1. calciotantite (Ta4CaO11), r2SCAN-optimized structure: B3LYP theoretical E_gap 5.5 eV; vs experiment: band gap = 4.5 eV (optical transmission)
2. ilmenite BiNaO3 (space group R-3, #148): SCAN theoretical direct band gap 1.76 eV
3. triclinic MoZnO4: r2SCAN0 formation energy from the elements -2.0 eV/atom; vs experiment: formation enthalpy = -1139.7 kJ/mol, or -1.9687 eV/atom
4. buetschliite (K2CaC2O6): HSE06 hybrid DFT C33 48.5 GPa, C44 14.2 GPa, C66 40.8 GPa
5. Ta2K3AsSe11 (space group Cc, #9): vdW-DF3-opt2 formation energy from the elements -0.7 eV/atom
6. barite-type SrSO4: r2SCAN0 formation energy from the elements -2.5 eV/atom; vs experiment: formation enthalpy = -1450 kJ/mol, or -2.51 eV per atom (at 298 K)
7. C (space group Fd-3m): DFT-LDA optical dielectric constant 5.77; vs experiment: electronic permittivity = 5.5 (diamond, 300 K)
8. witherite (BaCO3) (space group Pnma, #62): BLYP unit-cell parameter a 6.705 Å, cell parameter along the b axis 5.408 Å, lattice parameter c 9.052 Å; vs experiment: a = 6.434, b = 5.315, c = 8.904 Å (diffraction, on the paper's own axes)
9. dolerophanite (Cu2O5S): BLYP (remark: in its own antiferromagnetic order) magnetization M 0.0 Bohr magnetons per atom; vs experiment: CuS0.5O2.5 (alloy, C2/m): saturation moment per atom = 0.0575 μB (along b, 1.5 K, neutron diffraction)
10. ThBa3Se7 (space group Imm2, #44): rVV10 volume 33 Å³/atom
11. akimotoite (MgSiO3): r2SCANh bulk modulus B 218 GPa; vs experiment: bulk modulus = 210 GPa (ilmenite, 298 K, adiabatic)
12. spherocobaltite (CoCO3): AM05 spin moment of cobalt 2.49 Bohr magnetons
13. Au3Ho (space group Pmmn, #59): SCAN unit-cell parameter a 4.973 Å, cell parameter along the b axis 6.048 Å, lattice parameter c 5.052 Å; vs experiment: a = 4.966, b = 6.06, c = 5.086 Å (diffraction, on the paper's own axes)
14. AlB2-type CrB2 (space group P6/mmm, #191): revPBE polycrystalline shear modulus G 182 GPa, polycrystalline elastic modulus E 435 GPa, isotropic Poisson's ratio 0.197, C11 579 GPa, C12 125 GPa, C13 94.8 GPa; vs experiment: shear modulus = 175 GPa (single crystal, 300 K, rectangular parallelepiped resonance), Young's modulus = 540 GPa, Poisson's ratio = 0.206 (single crystal, 300 K, rectangular parallelepiped resonance), C11 = 583.7 GPa (single crystal, 300 K, rectangular parallelepiped resonance), C12 = 117.3 GPa (single crystal, 300 K, rectangular parallelepiped resonance), C13 = 119.7 GPa (single crystal, 300 K, rectangular parallelepiped resonance)
15. rock-salt TiC (space group Fm-3m, #225): PBE0 C33 561 GPa, C44 210 GPa, C66 210 GPa; vs experiment: C44 = 175 GPa (cubic, single crystal, 298 K)
16. LiYF4 (space group I41/a), on the r2SCAN structure: HSE06 with spin-orbit coupling theoretical E_gap 10.3 eV; vs experiment: band gap = 10.3 eV (scheelite, single crystal)
17. hcp Mg (space group P6_3/mmc, #194): B3LYP (remark: without LO-TO splitting) ω_max(Γ) 244 cm⁻¹; vs experiment: highest zone-centre phonon = 7.23 THz (hcp, 290 K, Γ3+ mode, from force-constant fit to measured phonon data)
18. MnP-type NiSi (space group Pnma, #62): OFR2 bulk modulus B 180 GPa; vs experiment: bulk modulus = 165 GPa (powder, 300 K, synchrotron X-ray diffraction in a diamond anvil cell)
19. cubic ZnSe: RPBE volume 24 Å³/atom; vs experiment: volume = 22.55 Å³/atom (diffraction)
20. BiTeCl (space group P6_3mc, #186), r2SCAN+rVV10 optimized structure: HISS theoretical E_gap 2.0 eV; vs experiment: band gap = 0.77 eV (an absorption edge that doping may raise slightly, at 5 K, by infrared transmission, on thin flakes)
21. orthorhombic perovskite MgNaF3: HSE06+D3 theoretical direct band gap 9.54 eV
22. braunite Mn7SiO12: r2SCANh C33 330 GPa, C44 81.7 GPa, C66 56.0 GPa
23. CdI2-type TiCl2 (space group P-3m1, #164): BLYP (remark: it relaxed far from the starting structure) volume 44 Å³/atom
24. PbO-type FeTe: B3LYP theoretical direct band gap 1.64 eV